Zn4MgSeTe4 (space group No. 8); PBEsol+D3(BJ); effective mass of electrons 0.12 mₑ
PdIn4 (space group P4/nbm), (001) surface, 11.6 Å film; EV93; vacuum work function 3.23 eV
SrPbSe2 (space group R-3m), (11-20) surface, 4.4 Å film; r2SCAN meta-GGA; electron affinity χ 2.09 eV
YHSe2, neutral Se vacancy (4-fold site) in a sheet, 32-atom cell; DFT-LDA; valence band maximum below the vacuum level 4.50 eV
Ta14AuS2 (space group R-3), N substituting for S, 1 in 4; HSE06 hybrid DFT; substitution energy E_sub 0.96 eV
CrSCl (space group No. 156); HSE06 hybrid DFT; net magnetization 1.00 μ_B/atom
CdIn4Sb4S (space group R3m), (11-20) surface, 6.8 Å film; SG4 (remark: doubtful: it includes the strain energy of another functional's geometry); surface energy γ 0.38 J/m2
KPtF6 (space group R-3m), Sr substituting for K, 12.5% Sr; OFR2; electronic DOS in a window of about ±0.4 eV centered on the Fermi energy 0.885 states/eV per atom
Zn6Cu2Mn(010) surface (space group No. 12), 3.8 Å thick film; HSE06 hybrid DFT (remark: not the ground state); vacuum work function 4.02 eV
Bi5GaBa2 (space group No. 107), neutral N_i, 32-atom host supercell, chemical potentials taken from the elemental phases; PET-OMAD-S (machine-learned potential); E_form 1.23 eV
Al6RhCoTi8 (space group No. 1); GGA-PBEsol; V/N 15.3 A^3/atom
Ir5W4Mg(110) surface (space group No. 123), 7.9 Å thick film; r²SCAN+D3(BJ); electronic DOS in a window of about ±0.2 eV centered on the Fermi energy 0.830 states/eV per atom
TaW2MoP4 (space group P3m1); GGA-PBEsol; electronic DOS in a window of about ±0.4 eV centered on the Fermi energy 0.404 states/eV per atom
Si-III; HSE06 hybrid DFT; calculated maximum gap around the Fermi energy 0.256 eV; calculated energy gap between occupied and unoccupied states 0.256 eV; vs experiment: band gap 0.03 eV (far-infrared transmission)
NpSe (space group Fm-3m), (110) surface, 6.0 Å film; GGA-PBEsol; surface energy γ 1.32 J/m2
Zr2Hf3SSe9 (space group No. 156), Cl_Se (site 1 of 9), 1 out of 36; rVV10; substitution energy E_sub -0.88 eV
Ga3ZnCo4(10-10) surface (space group No. 166), 5.8 Å thick film; HSE06 hybrid DFT; electronic DOS in a window of about ±0.2 eV centered on the Fermi energy 0.294 states/eV per atom; spin polarization near E_F 20.31 %; maximum atom-resolved spin moment 1.881 μB
NaSe (space group No. 156); r2SCAN meta-GGA; unit cell dimension a 9.314 Å; lattice constant c 10.76 Å
V2Ta3C5(100) surface (space group No. 12), 13.3 Å thick film; r2SCAN meta-GGA; surface energy γ 3.33 J/m2
RhBiS2 (space group R-3m), Cl substituting for S, 1 in 14; r2SCAN meta-GGA; electronic DOS in a window of about ±0.4 eV centered on the Fermi energy 0.212 states/eV per atom
Al4SrO7 (space group No. 15), Zr_Al (site 1 of 2), 1 out of 8; r2SCAN meta-GGA (remark: doubtful: differences from other cells or methods may come from unequal k-meshes, smearings or other settings); maximum atom-resolved spin moment 0.271 μB
V8Zn (space group I4/mmm), Mo substituting for V (next to 12 V and 2 Zn), 1 in 24; GGA-PBEsol; substitution energy E_sub 0.06 eV
Bi2TeO5 (space group No. 39); SevenNet-0 (machine-learned potential) (remark: doubtful: it includes the strain energy of another functional's geometry); formation energy -1.24 eV atom⁻¹
AlMgPd2 (space group No. 123); MS1; electronic DOS in a window of about ±0.4 eV centered on the Fermi energy 0.360 states/eV per atom
PdPtSc2 (space group No. 225); HSEsol; electronic DOS in a window of about ±0.4 eV centered on the Fermi energy 0.478 states/eV per atom
AlHf3CN (space group No. 164); r2SCAN meta-GGA; unit cell dimension a 3.235 Å; lattice constant c 19.52 Å
HfS2 (space group R-3m); GW (G₀W₀@HSE06); calculated bandgap 2.17 eV; vs experiment: HfS2 (P-3m1): band gap 1.9 eV
orthorhombic PtGe(110) surface, 6.2 Å thick film; GGA-PBEsol; electronic DOS in a window of about ±0.2 eV centered on the Fermi energy 0.386 states/eV per atom
SrPtGe (space group P213), (001) surface, 9.9 Å film; r2SCAN meta-GGA; vacuum work function 3.28 eV
Ga7Fe5Sc (space group No. 44), neutral Fe_Ga (next to 4 Fe, 9 Ga and 1 Sc), 26-atom host supercell, chemical potentials taken from the elemental phases; HSE06 hybrid DFT (remark: doubtful: it includes the strain energy of another functional's geometry); E_form 0.30 eV
InRuLa3, (10-10)-oriented slab, ~13 Å thick, indexed on the ordered crystal's axes, outermost La replaced by Sc; BLYP; vacuum work function 2.22 eV
RhNb3 (space group No. 223), Sb_Rh, 1 out of 8; r2SCAN meta-GGA; unit cell dimension a 5.165 Å; average nearest-neighbor distance at the 12-coordinate dopant site 2.909 Å; ΔV_atom/V_atom 0.932 %